Calculated properties

| formula | space group | case | functional | remark | result | observed |
|---|---|---|---|---|---|---|
| ordered Mg0.5Zn0.5O | No. 166 | - | PBE0@PBE | - | calculated band-gap energy 4.87 eV | Mg0.5Zn0.5O (alloy): band gap 4.5 eV (film, metastable solid solution) |
| ZrO2 | No. 29 | - | PBE0@PBE | - | calculated band-gap energy 6.60 eV | ZrO2 (phase not stated): band gap 5.8 eV (indirect) |
| CdZnS2 | P3m1 | P3m1 order with 38% unlike pairs | PBEsol | - | E − E(P3m1 order, 25% unlike pairs) 0.080 meV per atom | - |
| Ti3Bi | P63/mmc | +2% biaxial strain in the (0001) plane | r2SCAN | - | calculated band-gap energy 0.00 eV | unstrained Ti3Bi (phase not stated): band gap 0 eV (a metal, no gap) |
| ferroelectric orthorhombic HfO2 | - | uniaxially strained by -2.4% along [010] | PET-MAD-S 1.6 (machine-learned potential) | - | volume per atom 11.0 Å³/atom | unstrained HfO2 (P21/c): volume 11.53 Å³/atom (diffraction) |
| NbLuSe4 | No. 187 | - | PBE+D3(BJ) | - | lattice parameter along the a axis 3.527 Å; cell parameter along the c axis 12.97 Å; theoretical density 6.934 g/cc; mean distance to the closest neighbouring atom 2.695 Å; smallest first-neighbour distance of niobium 2.621 Å; longest Nb–X distance (X = first-shell neighbor) 2.621 Å | - |
| ZnCd2MgS4 | No. 156 | - | HSE06@PBE | - | calculated band-gap energy 2.47 eV | - |
| Hg2SSe | R-3m | - | HSE06 | - | calculated band-gap energy 0.00 eV | - |
| Ga3InAs2Sb2 | No. 35 | (001)-plane biaxial strain: +1% | SevenNet-0 (machine-learned potential) | - | volume per atom 28.6 Å³/atom | - |
| Al2Mn | Fm-3m | - | WC | - | DOS near E_F (about ±0.2 eV) 0.827 states/eV per atom; Fermi velocity averaged over the Fermi surface 4.245 10⁵ m/s; spin polarization P close to the Fermi level -38.01 %; maximum site-projected spin moment 2.682 Bohr magnetons | - |
| Pb2NbSnO6 | P4/mmm | - | CHGNet 0.3.0 (machine-learned potential) | - | volume per atom 14.1 Å³/atom | - |
| In5Co2Zr4 | No. 10 | (001)-plane biaxial strain: +3% | PBEsol | - | volume per atom 20.4 Å³/atom | - |
| BiCaS2F | No. 129 | - | PBE+D3(BJ) | - | calculated band-gap energy 0.81 eV | - |
| Al9Nb3Ti4 | No. 123 | -3% (001) biaxial strain, out-of-plane dimension fixed | PBEsol | - | DOS near E_F (about ±0.4 eV) 0.609 states/eV per atom; mean in-plane normal stress in the tension-positive convention -10.44 GPa | - |
| AlFe2BiO6 | No. 146 | (0001)-plane biaxial strain: -4.5% | HSE06 | - | calculated minimum direct energy gap 2.435 eV; maximum site-projected spin moment 4.113 Bohr magnetons | - |
| Ge3Si11 | R3m | -1% uniaxial strain along [0001] | revTPSS | - | strain energy 1.132 meV per atom; stress along the uniaxial loading direction (positive for tension) -1.722 GPa | - |
| NiMn | No. 38 | uniaxially strained by +1% along [010] | MEAM (force field) | - | volume per atom 11.8 Å³/atom | unstrained NiMn (P4/mmm): volume 11.89 Å³/atom (diffraction) |
| Mg2BaP2 | No. 164 | - | HSE06@PBE | - | calculated minimum direct energy gap 2.545 eV | - |
| WTiO4 | Cmmm | - | revPBE | - | electronic density of states at the Fermi level N(E_F) 0.644 states/eV per atom | - |
| NiWO4 | P2/c | -2.4% uniaxial strain along [001] | PBEsol | - | maximum site-projected spin moment 1.506 Bohr magnetons; strain energy 4.765 meV per atom; stress along the uniaxial loading direction (positive for tension) -5.848 GPa | unstrained NiWO4 (P2/c): ordered moment 2.25 μB (single crystal, for Ni, single-crystal neutron diffraction) |
| Sr2HfTiO6 | P4/mmm | +1% uniaxial strain along [100], other dimensions held | PBEsol | - | strain energy 1.138 meV per atom; stress along the uniaxial loading direction (positive for tension) 3.110 GPa | - |
| SiCO4 | P21 | - | mBJ | - | calculated band-gap energy 8.49 eV | - |
| ordered Ta0.25Nb0.75W | No. 65 | - | PET-OMat-S (machine-learned potential) | - | volume per atom 17.1 Å³/atom | - |
| Bi2PbTe4 | No. 119 | - | GFN1-xTB (tight binding) | without LO-TO splitting | maximum zone-center phonon frequency (no LO-TO splitting) 156 cm-1 | - |